* CdZn3O4 in P3m1, (11-20) surface, 6.6 Å film: GGA-PBEsol mean nearest-neighbour distance 1.929 angstrom, vertical distance between the film's topmost and bottommost nuclei 5.517 angstrom, shortest nearest-neighbor distance 1.855 angstrom
* rock-salt MgS in Fm-3m, no. 225: GGA-PBEsol E_form -1.49 eV per atom; vs experiment: formation enthalpy = -346 kJ/mol (298.15 K)
* ordered CdSe0.5Te0.5 in P-4m2, no. 115, arsenic substituting for selenium (As_Se), 1 in every 8 substituted: HSE06 hybrid DFT calculated widest DOS gap near the Fermi level EF 0.713 eV, calculated HOMO-LUMO gap 0.094 eV, maximum atom-resolved spin moment 0.214 μ_B
* TiGeSi in F222, no. 22, (110) face, 6.4 Å thin film: DFT-LDA (remark: doubtful: it includes the strain energy of another functional's geometry) γ_surf 1.81 J/m^2
* GaAlO3 in R3c, no. 161, (11-20) face, 7.3 Å thin film: HSE06@PBE calculated smallest valence-to-conduction band gap at the same k-point 3.961 eV; vs experiment: GaAlO3 (alloy, R-3c): band gap = 6.45 eV (film, XPS energy-loss onset)
* TaCo2Ni in R-3m: GGA-PBEsol total magnetic moment per atom 0.04 μB/atom
* In2AlGaO6 in R3: MACE-MPA-0+D3(BJ) (machine-learned potential) E_form -2.20 eV per atom
* RhCuAl4 in I422, no. 97, (100) face, 6.0 Å thin film: PET-OMAD-S (machine-learned potential) γ_surf 1.69 J/m^2
* Mg4HfN4 in P-43m, no. 215: GGA-PBEsol a-axis lattice constant 4.885 angstrom
* NaCaHSiO4 in P2_1, no. 4: PBE0@PBE calculated widest DOS gap near the Fermi level EF 7.146 eV, calculated HOMO-LUMO gap 7.146 eV
* GaAlAs2 in P3m1, Zn substituting for Ga (site 3 of 3), 1 in 9: r2SCAN meta-GGA (remark: doubtful: it includes the strain energy of another functional's geometry) ΔE_sub 0.89 eV
* BaH2 in Pnma, La substituting for Ba, 1 in 8: r2SCAN meta-GGA ΔE_sub 0.65 eV
* D03 Fe3Ga in Fm-3m: GGA-PBEsol average volume per atom 11.6 A^3/atom; vs experiment: Fe3Ga (Pm-3m): volume = 12.45 Å³/atom (diffraction)
* ordered Sc0.5In0.5N in P3m1, no. 156: GGA-PBEsol conduction-band effective mass 0.20 m₀
* Ta2WSi6 in C222, no. 21, (001) face, 13.0 Å thin film: r2SCAN meta-GGA (remark: doubtful: it includes the strain energy of another functional's geometry) γ_surf 2.34 J/m^2
* CsRbCd2Br6 in Fm-3m, no. 225: GGA-PBEsol (remark: doubtful: the cell and its end members may not have kept one structure) ΔE_mix vs. Pm-3m CsCdBr3 and Pm-3m RbCdBr3 0.134 meV/atom
* ordered Ge0.5Si0.5P in Cm, no. 8: PET-OMat-S+D3(BJ) (machine-learned potential) softest optical mode frequency at q = 0 (negative if unstable) 71.30 1/cm
* moissanite-6H (SiC), neutral missing carbon atom (V_C) (site 3 of 3), C-rich limit, 48-atom supercell: GGA-PBE defect formation energy 3.97 eV
* GeSb2Te4 in R3m, no. 160, two-dimensional structure, 2-layer slab: r2SCAN meta-GGA (remark: doubtful) ionization potential (IP) 4.19 eV
* double perovskite Cs2AgInBr6: GGA-PBE (remark: doubtful: the cell is unstable against strain in DFT) elastic stiffness c11 8.48 GPa, elastic stiffness c12 28.32 GPa, elastic stiffness c44 9.10 GPa
* rutile-type SiO2, (110) face, 11.8 Å thin film: GGA-PBEsol CBM depth below vacuum 4.11 eV; vs experiment: SiO2 (amorphous): electron affinity = 0.9 eV (298 K)
* K2AgBi in Cmcm, no. 63: MACE-MPA-0 (machine-learned potential) B0 19 GPa
* Sn6C5Ge in P3m1, no. 156, nitrogen substituting for carbon (N_C) (site 2 of 5), N doping level: 6.67%: rev-vdW-DF2 a-axis lattice constant 3.660 angstrom, c 18.73 angstrom, doped-site bond distance d_avg, averaged over the 4 nearest neighbours 2.237 angstrom, relative change in volume per atom 0.462 %
* YMn6SnSi3Ge2 in P-6m2: r2SCAN meta-GGA total magnetic moment per atom 0.98 μB/atom
* MgZn3S2Se2 in P3m1, no. 156, (11-20) face, 5.9 Å thin film: GGA-PBEsol ionization potential (IP) 6.01 eV
* InGaBi2 in P-4m2, (001) surface, 14.3 Å film: vdW-DF-cx (remark: doubtful) mean density of states in a window of roughly ±0.2 eV centred on EF 0.288 states/eV per atom
* Ag2AlGaS4 in I-4, no. 82, neutral missing gallium atom (V_Ga), 32-atom supercell, elemental reference states: r2SCAN+D4 (remark: doubtful: it includes the strain energy of another functional's geometry) defect formation energy 5.11 eV
* HfZrTi2O8 in Imm2, Nb substituting for Ti (site 1 of 2), 1 in 6: r2SCAN+rVV10 net spin magnetisation per cell 1 μ_B, maximum atom-resolved spin moment 0.261 μ_B
* BSb in Fmm2, sheet, 3 layers: rev-vdW-DF2 (remark: doubtful: the cells may differ in a second way, such as a distortion that only some of them made, so their differences needn't come from the stated change) ionization potential (IP) 5.04 eV
* ordered In0.25Sc0.75N in Pmm2, no. 25: r2SCAN meta-GGA a-axis lattice constant 3.727 angstrom, unit-cell edge length b 4.552 angstrom, c 6.468 angstrom
* TaNiB2 in Pnma, no. 62, (001) face, 12.2 Å thin film: r2SCAN meta-GGA γ_surf 3.13 J/m^2
* Li2SbNbO6 in R-3, no. 148, (11-20) face, 5.1 Å thin film: GGA-PBEsol calculated smallest valence-to-conduction band gap at the same k-point 2.623 eV